Cr2Ti (Fd-3m) by r2SCAN+rVV10 -> volume 13 Å³ per atom; vs measured: Cr2Ti (P63/mmc): volume 14.05 Å³/atom (diffraction)
InCoHf2 (P4/mmm) by r2SCAN -> volume 19 Å³ per atom
TaHf4N5 (I4/m) by r2SCAN -> volume 11 Å³ per atom
AlIn3As4 (P-43m) by HSE06 -> volume 27 Å³ per atom